DFT results

an estimate of Ce³⁺'s light (r²SCAN+U ΔSCF and a learned potential's force constants, scaled to measurement) run on Sr6MgHf(BO3)6 (R-3) finished: estimated E_em (Ce³⁺, 5d→4f) = 3.45 eV
r2SCAN run on γ-CaP2O6 finished: formation energy = -2.72 eV atom⁻¹; vs experiment: CaP2O6 (amorphous): formation enthalpy = -587 kcal/mol, or -2.828 eV/atom (298 K)
r2SCAN run on YRh2 (P6_3/mmc), (0001)-oriented surface finished: surface energy = 1.87 J/m2
r2SCAN run on Ag7MgAl7TcF32 (P1) finished: B_0 = 68 GPa
r2SCAN run on VO(OH) (I4/m) finished: formation energy = -2.01 eV atom⁻¹
r2SCAN run on CsHf3N4 (P6_3/mmc) finished: modulus of elasticity in shear = 90 GPa, Young's modulus = 225 GPa
r²SCAN+rVV10 run on PdPtRu2Te8 (P-1) finished: V/N = 23.1 A^3/atom
r²SCAN+rVV10 run on PbI2 (P6_3/mmc), (0001)-oriented surface finished: surface energy = 0.10 J/m2